Compound; Symmetry; System; Functional; Remark; Result; measured
Hf6CoNi3Si6; Cm; -; PBEsol; -; "a 9.782 Å; length of lattice vector b 3.802 Å; unit-cell parameter c 12.76 Å; mass per unit volume 10.32 g/cm³; avg. NN distance r_NN 2.429 Å; conventional unit-cell parameter β 90.20 deg"; -
nickel monoboride; P6_3/mmc, no. 194; with the lattice vectors of RhB; WC; -; "density of states within about 0.2 eV of the Fermi energy 0.655 states/eV per atom; average Fermi velocity 3.800 10⁵ m/s; maximum site-projected spin moment 0.000 μB"; -
sodium manganese dioxide; P-1, no. 2; at 4.5 GPa; PBE; doubtful; harmonic mean of the directional hole effective masses 3.176 mₑ; -
MgMnOS; Cm; -; r2SCAN; doubtful: it includes the strain energy of another functional's geometry; formation energy -1.7 eV/atom; -
NiPtGeSi; P2_1, no. 4; -; SCAN; doubtful: it includes the strain energy of another functional's geometry; formation energy -0.3 eV/atom; -
YLuO3; P-3m1; +0.5% biaxial strain in the (0001) plane; HSE06@PBE; -; calculated min. direct gap 6.231 eV; -
WNb2Cr3N6; Cmmm, no. 65; with the lattice vectors of Ti3Nb2WN6; PBEsol; -; magnetic moment per atom 0.6 μ_B/atom; -
L12 Pb3La; -; -1% equibiaxial strain in (001); r2SCAN; doubtful; average Fermi velocity 5.440 10⁵ m/s; -
Cu4CdMgSi2Se8; Pm, no. 6; -2% equibiaxial strain in (001); PBEsol; -; "longest Cd–neighbour distance in the first coordination sphere 2.637 Å; (001) out-of-plane strain 2.085 %"; -
Ta2LuLaO8; C2, no. 5; -3.6% equibiaxial strain in (100); PBEsol; -; "E_strained − E_unstrained 32.35 meV/atom; average in-plane stress (tensile positive) -11.82 GPa"; -
AlGa2As3; Imm2, no. 44; +1% equibiaxial strain in (001); PBEsol; -; "harmonic mean of the directional hole effective masses 0.118 mₑ; E_strained − E_unstrained 1.456 meV/atom; average in-plane stress (tensile positive) 1.079 GPa"; -
Pb2ZrTiO6; P4mm; +1.5% uniaxial strain along [100]; PBE; doubtful; m_e* 0.91 mₑ; -
2H-niobium disulfide; -; at 8 GPa; rev-vdW-DF2; -; cell volume per atom 17 Å³/atom; -
HFeSe2; Pnnm; +0.8% biaxial strain in the (001) plane; PBEsol; -; magnetic moment per atom 0.2 μ_B/atom; -
Ga4SeS3; -; two-dimensional structure, in-plane uniaxial ε = +1.6%, ⊥ shortest lattice translation; r2SCAN; -; "a 3.632 Å; length of lattice vector b 6.405 Å; avg. NN distance r_NN 2.359 Å; vertical distance between the top and bottom atoms 4.679 Å; min. S–1NN distance 2.341 Å; longest S–neighbour distance in the first coordination sphere 2.367 Å"; -
magnesium metasilicate ilmenite; -; +1.5% equibiaxial strain in (0001); PBEsol; without LO-TO splitting; ω_max(Γ) 757 1/cm; unstrained MgSiO3 (R-3): highest zone-centre phonon = 802 cm⁻¹ (powder, 293 K, Raman spectroscopy)
L10-ordered GaMn; -; -; PBE; -; softest optical mode frequency at q = 0 (negative if unstable) 148.2 1/cm; -
rock-salt NbC; Fm-3m; -; PET-OMat-S (machine-learned potential); -; formation energy -0.5 eV/atom; formation enthalpy = -138 kJ/mol (298 K)
TaAsCl; R3m, no. 160; -; LDA; -; density of states within about 0.2 eV of the Fermi energy 0.460 states/eV per atom; -
VZrSe2Te2; -; two-dimensional structure; HSE06; -; magnetic moment per atom 0.3 μ_B/atom; -
SnGe3O8; C2/m, no. 12; -; LDA; -; Ge-site bond length averaged over the 6 nearest neighbours 1.895 Å; -
ZrHfGe2O8; Amm2, no. 38; with the lattice vectors of HfZrTi2O8; r2SCAN; -; harmonic mean of the directional hole effective masses 2.062 mₑ; -
Al6Ni5Co; P2/m, no. 10; -1.6% equibiaxial strain in (001); EAM (force field); -; "E_strained − E_unstrained 4.671 meV/atom; average in-plane stress (tensile positive) -4.147 GPa"; -
Mg2SrN2; P-3m1, no. 164; -3.6% equibiaxial strain in (0001), other strain components zero; PBE; -; static k value 18; -
Zn2SeTe; P3m1; -; PBEsol; -; "a 4.135 Å; unit-cell parameter c 6.796 Å; mass per unit volume 5.566 g/cm³; avg. NN distance r_NN 2.491 Å"; -
BeF2; P6222; -; PBE; doubtful; cell volume per atom 13 Å³/atom; volume = 12.43 Å³/atom (diffraction)
Ni9Fe2Mn; Cmmm, no. 65; -; PBEsol; -; "density of states within about 0.4 eV of the Fermi energy 0.834 states/eV per atom; degree of spin polarisation around E_F -33.85 %; maximum site-projected spin moment 3.231 μB"; -
ZrGe2SiO8; Cmmm, no. 65; +0.8% equibiaxial strain in (001); PBEsol; -; "longest Ge–neighbour distance in the first coordination sphere 1.932 Å; (001) out-of-plane strain -0.474 %"; -
Pt4ZrY; F-43m, no. 216; -; PET-OMat-S (machine-learned potential); without LO-TO splitting; ω_max(Γ) 241 1/cm; -
AgAu2Ge; P-6m2, no. 187; -; PBE+D3(BJ); -; "density of states within about 0.2 eV of the Fermi energy 0.448 states/eV per atom; average Fermi velocity 8.186 10⁵ m/s"; -
Na4PNF2; P3m1, no. 156; at 6 GPa; LDA; -; calculated electronic band gap 0.0 eV; -
Sn2Cu5Ag; Pm, no. 6; -1.5% uniaxial strain parallel to [100]; PET-OMAD-S (machine-learned potential); -; "E_strained − E_unstrained 0.747 meV/atom; σ_uniaxial (tensile > 0) -1.118 GPa"; -